First-principles data

Zn7S4Se3 (space group R3m)
functional: GGA-PBEsol
remark: without LO-TO splitting
highest optical phonon frequency at Γ: 333 cm^-1

WSe3 (space group Pm-3m), +2.4% biaxial strain in the (001) plane
functional: r2SCAN meta-GGA
remark: doubtful: the k-mesh, or the interpolation on it, may be too coarse; without LO-TO splitting
highest optical phonon frequency at Γ: 235 cm^-1

BiSBr (space group P2_1/m), +1.6% biaxial strain in the (100) plane
functional: MACE-MPA-0+D3(BJ) (machine-learned potential)
remark: without LO-TO splitting
highest optical phonon frequency at Γ: 275 cm^-1
measured: unstrained BiSBr (Pnma): highest zone-centre phonon = 286.7 cm⁻¹ (Raman spectroscopy)

LaCoNiAs2 (space group I-4m2), -3% uniaxial strain along [001]
functional: MACE-MPA-0 (machine-learned potential)
remark: without LO-TO splitting
highest optical phonon frequency at Γ: 231 cm^-1

Hg3S2Te (space group Imm2)
functional: PET-OMAD-S (machine-learned potential)
remark: without LO-TO splitting
highest optical phonon frequency at Γ: 265 cm^-1

KNbO3 (space group P4mm)
functional: HSE06 hybrid DFT
remark: without LO-TO splitting
highest optical phonon frequency at Γ: 663 cm^-1
measured: KNbO3 (orthorhombic perovskite, Amm2): highest zone-centre phonon = 601 cm⁻¹ (ceramic, Raman)

Mg2SCl2 (space group P-3m1)
functional: rev-vdW-DF2
remark: without LO-TO splitting
highest optical phonon frequency at Γ: 380 cm^-1

Ba2AlAsO6 (space group Fm-3m)
functional: GGA-PBEsol
remark: without LO-TO splitting
highest optical phonon frequency at Γ: 666 cm^-1

B19 WIr, -2.25% biaxial strain in the (010) plane, other dimensions held
functional: vdW-DF2
remark: without LO-TO splitting
highest optical phonon frequency at Γ: 189 cm^-1

Mg2ZnSTe2 (space group Imm2)
functional: PBEsol+D3
remark: without LO-TO splitting
highest optical phonon frequency at Γ: 347 cm^-1

hexagonal ZrO (space group P-62m), +1.8% shear strain between [0001] and [1-100]
functional: PET-OMat-S (machine-learned potential)
remark: without LO-TO splitting
highest optical phonon frequency at Γ: 536 cm^-1

Pt4AuCuSn2 (space group Amm2)
functional: GGA-PBEsol
remark: without LO-TO splitting
highest optical phonon frequency at Γ: 180 cm^-1

CsCdBiCl6 (space group P312), on the lattice of TlCdBiCl6
functional: GGA-PBEsol
remark: without LO-TO splitting
highest optical phonon frequency at Γ: 260 cm^-1

Sr2LaRuO6 (space group P-1)
functional: GGA-PBEsol
remark: not the ground state; without LO-TO splitting
highest optical phonon frequency at Γ: 717 cm^-1

Ti2Se (space group P6_3/mmc)
functional: GGA-PBEsol
remark: without LO-TO splitting
highest optical phonon frequency at Γ: 330 cm^-1

SO2 (space group P2_1)
functional: r²SCAN+D3(BJ)
remark: without LO-TO splitting
highest optical phonon frequency at Γ: 1322 cm^-1
measured: SO2 (Aea2): highest zone-centre phonon = 1322 cm⁻¹ (infrared absorption)